Simulation summary

| formula | space group | case | lab value | theory | remark | result |
|---|---|---|---|---|---|---|
| Pd4InBi7 | P-43m, #215 | - | - | DFT (r2SCAN) | - | total magnetic moment per atom 0.0 μB per atom |
| K3ScAs2(0 1 0) slab | Ibam, #72 | - | - | DFT (r2SCAN) | - | γ_surf 0.2 J/m^2 |
| Hf2O3Se | P4/nmm, #129 | - | - | r2SCAN+rVV10 | - | total magnetic moment per atom 0.0 μB per atom |
| Mn3FeSiB4 | Immm, #71 | - | - | DFT (r2SCAN) | - | largest atomic magnetic moment 2.26 Bohr magnetons; magnetization 0.00 T; Fermi-level spin polarization magnitude 0.00 %; energy by which FM order is favored over the best competing order -6 meV per magnetic atom |
| Cd14GeTe16(0 0 1) slab | P1, #1 | - | - | r2SCAN+rVV10 | - | γ_surf 0.5 J/m^2 |
| Li2ZnGeSe2S2 | Pc, #7 | - | - | hybrid DFT (HSE06) | - | computed band gap Eg 3.3 eV |
| AcTe2 | P2_1/c, #14 | - | - | r2SCAN+rVV10 | - | formation energy from the elements -1.7 eV/atom |
| ScCoSb | F-43m, #216 | - | - | DFT (r2SCAN) | - | total magnetic moment per atom 0.0 μB per atom |
| MgZn4O5 | I-4 | - | Zn0.8Mg0.2O (alloy, Fm-3m): smallest direct gap = 4.73 eV (film, abstract says band gap) | hybrid DFT (HSE06) | - | computed smallest valence-to-conduction band separation at the same k-point 2.91 eV; D_calc 5.10 g/cc; energy relative to competing phases 29 meV per atom |
| Ta13ZnC14 | R-3, #148 | - | - | DFT (r2SCAN) | - | total magnetic moment per atom 0.0 μB per atom |
| Rh3In6Te | Fmm2, #42 | - | - | DFT (r2SCAN) | - | cell volume per atom 21 Å³/atom |
| Fe5GaAl2(1 0 1) slab | I4/mmm, #139 | - | - | DFT (r2SCAN) | - | γ_surf 1.8 J/m^2 |
| RhAsSe | P2_13, #198 | - | RhAsSe (pyrite type, Pa-3): density = 8.16 g/cm³ (298 K, X-ray density) | r2SCAN+rVV10 | - | D_calc 8.10 g/cc; energy relative to competing phases 10 meV per atom; cohesion energy 4.54 eV/atom |
| Sc4Ti3WN8 | R-3m, #166 | - | - | DFT (r2SCAN) | - | cell volume per atom 10 Å³/atom |
| Zr3N | P6_322, #182 | - | - | DFT (LDA) | - | modulus of rigidity 62 GPa; Young modulus 163 GPa |
| Zr3Al | Pm-3n | (321) surface | - | DFT (r2SCAN) | - | vacuum work function 3.5 eV |
| Mg8Hg3ReTe12 | P1, #1 | - | - | r2SCAN+rVV10 | - | K0 40 GPa |
| TiPt6Zn | P4/mmm, #123 | - | - | DFT (r2SCAN) | - | D_calc 17.91 g/cc; energy relative to competing phases -16 meV per atom; cohesion energy 5.73 eV/atom; total DOS at the Fermi energy 0.66 per eV per atom |
| Nb3Ir | Pm-3n | - | volume = 16.92 Å³/atom (diffraction) | DFT (r2SCAN) | - | cell volume per atom 17 Å³/atom |
| RaSc2Os | Cmcm, #63 | - | - | DFT (r2SCAN) | - | formation energy from the elements -0.3 eV/atom |
| chalcopyrite GaAlAs2 | I-42d | - | - | a search for surface states (r2SCAN) | may differ on a face or cut of like energy | computed in-gap extent of unoccupied surface states below the bulk CBM 0.48 eV; computed in-gap extent of occupied surface states above the bulk VBM 0.00 eV; computed energy range of the band gap covered by surface states 0.48 eV |
| Co2NiSi | F-43m, #216 | - | - | DFT (r2SCAN) | - | cell volume per atom 11 Å³/atom |
| K2LiVO4 | C2/m, #12 | - | - | DFT (r2SCAN) | - | formation energy from the elements -2.4 eV/atom |
| NaFeB2O5 | P-1, #2 | - | - | DFT (r2SCAN) | - | total magnetic moment per atom 0.0 μB per atom |
| GeSe | R-3m, #166 | - | GeSe (Pnma): band gap = 1.2 eV (optical) | r2SCAN+D4 | - | computed band gap Eg 0.4 eV |
| Zr12Ta5C16O2(0001) slab | P-3m1, #164 | - | - | DFT (r2SCAN) | - | vacuum work function 5.3 eV |
| HgAs2O6(11-20) slab | P-31m, #162 | - | - | r2SCAN+rVV10 | - | γ_surf 0.9 J/m^2 |
| scheelite-type TmVO4 | - | - | TmVO4 (I41/amd): band gap = 3.7 eV (optical measurement) | hybrid DFT (HSE06) | 4f levels left out | computed smallest valence-to-conduction band separation at the same k-point 4.22 eV |
| NiGa2(1 1 0) slab | Fm-3m, #225 | spin-paired calculation | - | DFT (r2SCAN) | - | vacuum work function 4.7 eV |
| Sc5In7Sn8(0 0 1) slab | P4/m, #83 | - | - | DFT (r2SCAN) | - | γ_surf 0.6 J/m^2 |
| Au2Sn3 | P63/mmc | - | - | DFT (r2SCAN) | - | cell volume per atom 24 Å³/atom |
| ZrTi4N5 | I4/m, #87 | - | - | DFT (r2SCAN) | - | D_calc 5.82 g/cc; energy relative to competing phases 48 meV per atom; cohesion energy 6.73 eV/atom; total DOS at the Fermi energy 0.43 per eV per atom |